Calculations on palladium silicide (space group #62) with r2SCAN meta-GGA yield a mean atomic volume of 14 Å³ per atom. In experiments on Pd2Si (P-62m), the volume is 13.94 Å³/atom (diffraction).